C15 Fe₂Gd; DFT (PBE); magnetic moment 1.22 μB per atom; vs experiment: saturation moment per atom = 1.13 μB (MgCu2 type)
beta-pyrochlore KO₆Os₂; revPBE+D3; formation energy -1.10 eV per atom
BaO₅Sm₂Zn (Pnma, no. 62); DFT (PBE); formation energy -2.79 eV per atom
δ-AuSn; optB88-vdW; formation energy -0.18 eV per atom; vs experiment: formation enthalpy = -30.5 kJ/mol (hexagonal, 298 K)
Ba2YCu3O7 (Pmmm); DFT (PBE); formation energy -1.81 eV per atom; vs experiment: formation enthalpy = -2660 kJ/mol (solution calorimetry)
otavite (cadmium carbonate) (R3̄c, no. 167); r2SCAN+D4; formation energy -1.54 eV per atom; vs experiment: formation enthalpy = -750.6 kJ/mol
KCu4AsS4 (P21); rVV10; calculated band gap 1.16 eV
BaY2ZnO5 (Pnma); BLYP; electronic permittivity 4.40
phosphorus pentaselenide (P₂Se₅) (P2₁/c, no. 14); revPBE (remark: it relaxed far from the starting structure); calculated least direct gap 1.60 eV
ceria (CeO₂); vdW-DF-cx; bulk modulus 187 GPa; vs experiment: bulk modulus = 202 GPa (cubic fluorite, high-pressure powder XRD)
CuHgO₆Se₂ (P2₁/c, no. 14); SCAN; formation energy -0.77 eV per atom
Cs2SO4 (Pnma); r2SCAN0; calculated least direct gap 8.28 eV